According to MACE-MPA-0+D3(BJ) (machine-learned potential), ordered Ba0.5Sr0.5Mg2Bi2 in No. 164 (under uniaxial strain of +1.2% in the [1-100] direction) has a volume of 32.3 Å³ per atom.
At the GGA-PBEsol level, Au2Cu2InSb in I4mm shows a volume of 17.7 Å³ per atom.
At the PET-OMat-S+D3(BJ) (machine-learned potential) level, ordered MoTe0.75S1.25 in No. 8 ((100) in-plane biaxial strain of -1%) shows a volume of 19.6 Å³ per atom.
At the GFN1-xTB (tight binding) level, NbMoS4 in No. 187 (under uniaxial strain of +0.75% in the [11-20] direction) shows a volume of 17.1 Å³ per atom.
According to GGA-PBEsol, Mn3Ag2Cu5 in No. 123 ((001) in-plane biaxial strain of +1.6%) has a volume of 13.2 Å³ per atom.
According to revPBE, ScTaNb2Mn2 in No. 44 (at 10 gigapascals) has a volume of 15.8 Å³ per atom.
According to r²SCAN, ordered Sn0.1Ge0.9 in No. 44 ((100) in-plane biaxial strain of -3%) has a volume of 22.9 Å³ per atom.
At the GGA-PBE level, CsCu2Cl3 in No. 63 shows a volume of 28.4 Å³ per atom. As measured, it has a volume of 26.35 Å³/atom (diffraction).
According to LDA, ZrGe2SiO8 in Cmm2 has a volume of 9.6 Å³ per atom.
According to LDA, HgTe in F-43m has a volume of 32.4 Å³ per atom. In experiments on HgTe (F-43m), the volume is 33.85 Å³/atom (diffraction).
At the GGA-PBEsol level, TaHf2C2Si in No. 156 shows a volume of 13.6 Å³ per atom.
At the GGA-PBEsol level, ZrCo6Ge3Si3 in P-6m2 shows a volume of 12.3 Å³ per atom.
According to rigid-ion Morse (force field), Mg2SiO4 in No. 139 (at 5 gigapascals) has a volume of 9.3 Å³ per atom. When Mg2SiO4 (Pnma) at ambient pressure is measured, the volume is 10.37 Å³/atom (295 K, diffraction).
At the GGA-PBE level, MnNi6Ge6 in P6/mmm shows a volume of 13.3 Å³ per atom.
According to GGA-PBE, CoTi2 in No. 225 has a volume of 16.2 Å³ per atom. In the lab, CoTi2 (Fd-3m) shows a volume of 12.70 Å³/atom (diffraction).
According to PET-OMAD-S (machine-learned potential), monoclinic BaBiO3 in No. 12 ((100) in-plane biaxial strain of +1%) has a volume of 16.6 Å³ per atom. Measurements on unstrained BaBiO3 (C2/m) find a volume of 16.51 Å³/atom (diffraction).
At the GGA-PBE level, HfNb2O6 in No. 21 shows a volume of 23.9 Å³ per atom.
At the GGA-PBE level, Pb3ZrTi2O9 in No. 99 (under uniaxial strain of +3% in the [110] direction) shows a volume of 14.1 Å³ per atom.
According to LDA, MoGeSi in I4mm (+1.5% uniaxial strain along [001]) has a volume of 14.0 Å³ per atom.
According to PBE+D3(BJ), cinnabar-type HgSe in P3221 has a volume of 25.9 Å³ per atom. Experiment gives HgSe (F-43m) a volume of 28.15 Å³/atom (diffraction).
At the GGA-PBE level, V2Fe8Co13B6 in No. 225 shows a volume of 9.9 Å³ per atom.
According to PBE+U, Ba2Mg2FeF10 in No. 12 has a volume of 14.1 Å³ per atom.
According to r²SCAN, ordered AlAs0.75Sb0.25 in No. 160 (at 2 gigapascals) has a volume of 23.8 Å³ per atom.
According to GGA-PBEsol, ordered InP0.6As0.4 in No. 44 has a volume of 26.5 Å³ per atom.